Calculated properties

When BaGdCl$_{5}$ in C2/c, monoclinic is calculated with PBE+U, the lattice parameter a is 5.554 Å, the length of lattice vector b is 19.49 Å, the cell parameter along the c axis is 6.934 Å and the conventional unit-cell parameter β is 93.50 degrees. When TiSe2 (CdI2 type (C6), P-3m1) at ambient pressure is measured, a = 3.54, c = 5.99 Å. When TiSe2 (hexagonal, P-3m1) at ambient pressure is measured, the density is 5.26 g/cm³. When 1T-TiSe2 in P-3m1 (at 6 GPa) is calculated with r²SCAN+D3(BJ), the lattice parameter a is 3.449 Å, the cell parameter along the c axis is 5.659 Å, the crystallographic density D$_{x}$ is 5.863 g cm⁻³, the average nearest-neighbor distance ⟨d$_{NN}$⟩ is 2.510 Å, the smallest first-neighbour distance of titanium is 2.510 Å and the maximum first-shell bond length around titanium is 2.510 Å. When PdPt2Co3O6 in C2/m (+2.4% biaxial strain in the (001) plane) is calculated with PBEsol, the lattice parameter a is 4.983 Å, the length of lattice vector b is 8.630 Å, the cell parameter along the c axis is 6.058 Å, the crystallographic density D$_{x}$ is 10.20 g cm⁻³, the average nearest-neighbor distance ⟨d$_{NN}$⟩ is 1.922 Å and the smallest first-neighbour distance of platinum is 1.978 Å. Experiment gives ZrN (Fm-3m) a = 4.575 Å and a density of 7.3 g/cm³ (cubic, 293 K). We ran PBEsol on cubic ZrN and found that its lattice parameter a is 4.552 Å, its crystallographic density D$_{x}$ is 7.409 g cm⁻³, its average nearest-neighbor distance ⟨d$_{NN}$⟩ is 2.276 Å, its smallest first-neighbour distance of nitrogen is 2.276 Å and its maximum first-shell bond length around nitrogen is 2.276 Å. We ran PBEsol on Fe$_{7}$CoPdNi$_{5}$ in P4mm, tetragonal and found that its lattice parameter a is 2.515 Å, its cell parameter along the c axis is 24.66 Å, its crystallographic density D$_{x}$ is 9.043 g cm⁻³ and its average nearest-neighbor distance ⟨d$_{NN}$⟩ is 2.478 Å. We ran PBEsol on Fe2CoNi in I-4m2 and found that its lattice parameter a is 3.468 Å, its cell parameter along the c axis is 7.196 Å, its crystallographic density D$_{x}$ is 8.801 g cm⁻³ and its average nearest-neighbor distance ⟨d$_{NN}$⟩ is 2.452 Å. We ran r2SCAN on Ba3ZrTi2O9 in Pmm2 (+1% uniaxial strain along [001]) and found that its lattice parameter a is 4.070 Å, its length of lattice vector b is 12.07 Å, its cell parameter along the c axis is 4.201 Å, its crystallographic density D$_{x}$ is 5.977 g cm⁻³, its average nearest-neighbor distance ⟨d$_{NN}$⟩ is 2.123 Å and its smallest first-neighbour distance of oxygen is 1.823 Å. We ran PBEsol on GaAlNAs in P3m1, trigonal (-1% (0001) biaxial strain) and found that its lattice parameter a is 3.525 Å, its cell parameter along the c axis is 6.020 Å, its crystallographic density D$_{x}$ is 4.758 g cm⁻³, its average nearest-neighbor distance ⟨d$_{NN}$⟩ is 2.053 Å, its smallest first-neighbour distance of gallium is 2.104 Å and its maximum first-shell bond length around gallium is 2.104 Å. When Mn$_{3}$Co$_{3}$Ga$_{2}$N$_{2}$ in Pmmm, orthorhombic (-1% (100) biaxial strain) is calculated with PBEsol, the lattice parameter a is 3.722 Å, the length of lattice vector b is 3.676 Å, the cell parameter along the c axis is 7.330 Å, the crystallographic density D$_{x}$ is 8.431 g cm⁻³, the average nearest-neighbor distance ⟨d$_{NN}$⟩ is 1.985 Å and the smallest first-neighbour distance of cobalt is 1.819 Å. When Ga$_{2}$PAs in Pmn2$_{1}$, orthorhombic (uniaxial strain ∥ [010]: +2.4%) is calculated with PBEsol, the lattice parameter a is 3.924 Å, the length of lattice vector b is 8.041 Å, the cell parameter along the c axis is 5.473 Å, the crystallographic density D$_{x}$ is 4.718 g cm⁻³, the average nearest-neighbor distance ⟨d$_{NN}$⟩ is 2.389 Å and the smallest first-neighbour distance of gallium is 2.373 Å. We ran PBE on Sc$_{2}$TaNbN$_{4}$ in P3m1, trigonal and found that its lattice parameter a is 3.088 Å, its cell parameter along the c axis is 21.24 Å, its crystallographic density D$_{x}$ is 7.949 g cm⁻³, its average nearest-neighbor distance ⟨d$_{NN}$⟩ is 2.206 Å, its smallest first-neighbour distance of niobium is 2.143 Å and its maximum first-shell bond length around niobium is 2.274 Å. In experiments on TiN (Fm-3m), a = 4.23 Å and the density is 5.4 g/cm³ (face-centred cubic, 298 K). We ran PBE on delta-TiN and found that its lattice parameter a is 4.247 Å, its crystallographic density D$_{x}$ is 5.366 g cm⁻³, its average nearest-neighbor distance ⟨d$_{NN}$⟩ is 2.123 Å, its smallest first-neighbour distance of titanium is 2.123 Å and its maximum first-shell bond length around titanium is 2.123 Å. When KGeBiBr$_{2}$ in P$\bar{6}$m2, hexagonal (at 1.5 GPa) is calculated with PBE, the lattice parameter a is 4.854 Å, the cell parameter along the c axis is 9.062 Å, the crystallographic density D$_{x}$ is 4.315 g cm⁻³, the average nearest-neighbor distance ⟨d$_{NN}$⟩ is 2.880 Å and the average distance from the Bi site to its 3 nearest neighbors is 2.802 Å. When Ba$_{2}$PbHf$_{3}$O$_{9}$ in P4/mmm, tetragonal is calculated with PBE, the lattice parameter a is 4.200 Å, the cell parameter along the c axis is 12.59 Å, the crystallographic density D$_{x}$ is 8.683 g cm⁻³ and the average nearest-neighbor distance ⟨d$_{NN}$⟩ is 2.269 Å. When Sr$_{2}$HfTiO$_{6}$ in Amm2, orthorhombic is calculated with r2SCAN, the lattice parameter a is 7.960 Å, the length of lattice vector b is 5.712 Å, the cell parameter along the c axis is 5.741 Å, the crystallographic density D$_{x}$ is 6.331 g cm⁻³, the average nearest-neighbor distance ⟨d$_{NN}$⟩ is 2.091 Å and the smallest first-neighbour distance of oxygen is 1.875 Å. Measurements on BaMn2As2 (I4/mmm) find a = 4.163, c = 13.448 Å (ThCr2Si2-type tetragonal, powder X-ray diffraction). When BaMn$_{2}$As$_{2}$ in I4/mmm, tetragonal is calculated with PBEsol, the lattice parameter a is 4.010 Å, the cell parameter along the c axis is 13.02 Å, the crystallographic density D$_{x}$ is 6.298 g cm⁻³ and the average nearest-neighbor distance ⟨d$_{NN}$⟩ is 2.636 Å.